Calculations on tetragonal NbTi2N3 in No. 139 ((001)-plane biaxial strain: +2.25%) with DFT (r2SCAN) yield a length of lattice vector a of 3.116 Å, a unit-cell parameter c of 12.76 Å, a theoretical density of 6.181 g/cm^3, a nearest-neighbor distance averaged over all atoms of 2.097 Å, a smallest first-neighbour distance of niobium of 2.165 Å and a distance from Nb to its farthest first-shell neighbor of 2.203 Å.

Calculations on ZB GaAs with Tersoff (force field) yield an isotropic aggregate VS of 2.694 km/s and a Debye temperature from elastic constants of 316.1 K. As measured, it has a transverse speed of sound of 3.35 km/s (300 K) and a Debye temperature of 360 K (300 K).

With revTPSS, we obtain for rhombohedral TiZrGe2 in No. 166 (uniaxial strain ε = +0.8% along [0001]) (remark: doubtful) a ⟨vF⟩ of 3.796 10⁵ m/s.

With PET-OMat-S (machine-learned potential), we obtain for cubic Pd4LaGd in No. 216 an atomic volume of 20 Å³/atom.

With PET-OMAD-S (machine-learned potential), we obtain for Pt3Zn3Al2 in R3m an atomic volume of 16 Å³/atom.

With DFT (r2SCAN), we obtain for tetragonal SeMoO6 in No. 123 an electronic density of states near the Fermi level (within about 0.2 eV) of 0.473 states/eV per atom.

With MACE-MPA-0 (machine-learned potential), we obtain for monoclinic V2TiHfO8 in No. 3 ((001)-plane biaxial strain: -0.8%) an atomic volume of 12 Å³/atom.

With DFT-PBEsol, we obtain for orthorhombic MoW2Si6 in No. 21 ((001)-plane biaxial strain: +1.5%) an atomic volume of 14 Å³/atom.

Calculations on rutile NbO2 with DFT (LDA) yield an electronic density of states near the Fermi level (within about 0.2 eV) of 0.497 states/eV per atom.

Calculations on rhombohedral Ga3AlP3N in No. 160 with DFT-PBEsol yield a polycrystalline shear modulus in the Voigt-Reuss-Hill approximation of 54.95 GPa, an isotropic Young's modulus in the Voigt–Reuss–Hill (VRH) scheme of 139.3 GPa, an elastic stiffness coefficient c11 of 177.4 GPa, an elastic stiffness coefficient c12 of 60.64 GPa, an elastic stiffness coefficient c13 of 54.35 GPa and an elastic stiffness coefficient c33 of 208.2 GPa.

With DFT-PBEsol, we obtain for monoclinic Co4GeSi3 in No. 4 (shear strain of +2.25% between the [100] and [010] directions) a theoretical electronic band gap of 0.0 eV.

With DFT-PBE, we obtain for trigonal HfSi5C6 in No. 156 a directional harmonic mean hole mass ⟨1/mh*⟩⁻¹ of 0.766 m_0.

With DFT (r2SCAN), we obtain for rhombohedral InHg in No. 166 ((0001)-plane biaxial strain: -1.2%) (remark: doubtful: the k-mesh, or the interpolation on it, may be too coarse) a length of lattice vector a of 3.644 Å, a unit-cell parameter c of 13.20 Å, a theoretical density of 10.35 g/cm^3, a nearest-neighbor distance averaged over all atoms of 3.044 Å, a smallest first-neighbour distance of mercury of 3.044 Å and a distance from Hg to its farthest first-shell neighbor of 3.044 Å. When unstrained InHg (R-3m) is measured, a = 3.572, c = 13.168 Å (diffraction).

Calculations on orthorhombic RbOH in No. 63 ((001)-plane biaxial strain: +2%) with DFT-PBE yield a length of lattice vector a of 4.304 Å, a unit-cell parameter c of 4.183 Å, a theoretical density of 2.976 g/cm^3, a nearest-neighbor distance averaged over all atoms of 1.573 Å, a smallest first-neighbour distance of rubidium of 2.770 Å and a strain component in the direction normal to (001) of -0.840 %. When unstrained RbOH (B33, Cmcm) is measured, the density is 3.203 g/cm³.

Calculations on a sheet of Sn2GeSe6 with HSE06@PBE yield a theoretical electronic band gap of 1.1 eV.

With MACE-MPA-0 (machine-learned potential), we obtain for hexagonal MnSi in No. 194 a heat of formation of 0.2 eV atom⁻¹. Experimentally, MnSi (P213) has a formation enthalpy of -60.7 kJ/mol (298 K).